Simulation summary

Q: What does r²SCAN+rVV10 give for Bi3AsTe6 (R3m)?
A: The net magnetization is 0.00 μB/atom.

Task: estimate the HSE06 with spin-orbit coupling where it matters, averaged at 300 K, over all directions result for stannite CuZn<sub>2</sub>GaSe<sub>4</sub>.
Answer: ⟨m<sub>h</sub>*⟩ (HSE06) 0.66 m_e

Task: estimate the r²SCAN+rVV10 result for Hg<sub>2</sub>CdTe<sub>2</sub>Se (Cmc2<sub>1</sub>).
Answer: average volume per atom 32.6 Å³ per atom

Q: What does r²SCAN+rVV10 give for LiMgPdSb (F-43m)?
A: The average volume per atom is 17.5 Å³ per atom.

Task: estimate the HSE06, as a correction to r²SCAN result for a (111)-oriented Ba<sub>2</sub>ZnTeO<sub>6</sub> surface (Fm-3m).
Answer: HSE06 electron affinity 2.99 eV and ionization energy (HSE06) 5.74 eV

Q: What does r2SCAN give for CaCu5-type ThFe<sub>5</sub>?
A: The average volume per atom is 15.3 Å³ per atom.
Experimentally, it has a volume of 15.34 Å³/atom (diffraction).

Task: estimate the r²SCAN+rVV10 result for La<sub>3</sub>Ga<sub>4</sub>Ge<sub>4</sub> (Immm).
Answer: average volume per atom 22.3 Å³ per atom

Task: estimate the r2SCAN result for Ag<sub>3</sub>SbS<sub>4</sub> (I-42m).
Answer: average volume per atom 24.2 Å³ per atom

Q: What does r2SCAN give for a (110)-oriented Fe<sub>11</sub>Co<sub>5</sub> surface (P4/mmm)?
A: The r2SCAN-calculated oxygen adsorption energy ΔE_O is -1.25 eV, the r2SCAN-calculated nitrogen adsorption energy ΔE_N is -1.12 eV and the r²SCAN adsorption energy difference ΔE_N* − ΔE_O* is 0.126 eV.

Task: estimate the HSEsol result for Hg<sub>3</sub>In<sub>2</sub>Se<sub>6</sub> (C2).
Answer: net magnetization 0.00 μB/atom

Task: estimate the HSE06 result for a neutral vacancy on the O sublattice (V<sub>O</sub>) in SrPbGeO<sub>4</sub> (P2<sub>1</sub>2<sub>1</sub>2<sub>1</sub>) (O-rich growth conditions).
Answer: defect formation enthalpy ΔH<sub>f</sub> 3.67 eV

Q: What does r2SCAN give for CoTe<sub>7</sub>Se<sub>8</sub>O<sub>32</sub> (P1)?
A: The net magnetization is 0.06 μB/atom.

Q: What does HSE06 give for Bi<sub>4</sub>Mn<sub>3</sub>ScO<sub>12</sub> (C2) (remark: the magnetic order is undecided)?
A: The max. atomic moment is 3.32 μB, the volume magnetization μ<sub>0M</sub> is 0.55 T and the lowest energy among non-FM spin configurations, referenced to FM is 0.0 meV per magnetic atom.

Task: estimate the r2SCAN result for Ba6La2Al4O15 (Cc).
Answer: net magnetization 0.00 μB/atom

Task: estimate the r2SCAN result for Tm<sub>3</sub>Ru<sub>2</sub>Cd (P4/mmm) (remark: 4f moments left out).
Answer: net magnetization 0.00 μB/atom

Task: estimate the r²SCAN+rVV10 result for Sr<sub>2</sub>Zn<sub>3</sub>As<sub>2</sub>O<sub>2</sub> (I4/mmm).
Answer: modulus of elasticity in shear 49 GPa and Young's modulus (Y) 122 GPa

Task: estimate the r2SCAN result for ScAl<sub>2</sub> (Cmmm).
Answer: incompressibility 86 GPa

Task: estimate the r2SCAN result for Ca5Ta4O15 (P-3c1).
Answer: incompressibility 157 GPa

Task: estimate the HSE06 result for Ag<sub>8</sub>In<sub>7</sub>HfTe<sub>8</sub>Se<sub>8</sub> (C2).
Answer: calculated E<sub>gap</sub> 0.00 eV

Q: What does PBEsol give for NbAs (niobium monoarsenide) (I4<sub>1</sub>md)?
A: The calculated E<sub>gap</sub> is 0.00 eV.
Experiment gives it a band gap of 0 eV (metallic, no gap).

Q: What does DD-r²SCANH with spin-orbit coupling give for PbCuAsO<sub>4</sub> (P-1)?
A: The difference between the lowest direct and fundamental band gaps (E<sub>dir</sub> − E<sub>g</sub>) in DD-r2SCANH is 0.12 eV.

Q: What does r²SCAN+rVV10 give for a (001)-oriented Nb<sub>2</sub>Se surface (C2/m)?
A: The γ<sub>surf</sub> is 0.92 J/m2.

Q: What does r2SCAN give for a (001)-oriented TaRu surface (P4/mmm)?
A: The work function is 3.92 eV.

Q: What does HSE06 give for Tl2Cu2SnTe4 (Fmm2)?
A: The calculated E<sub>gap</sub> is 0.95 eV.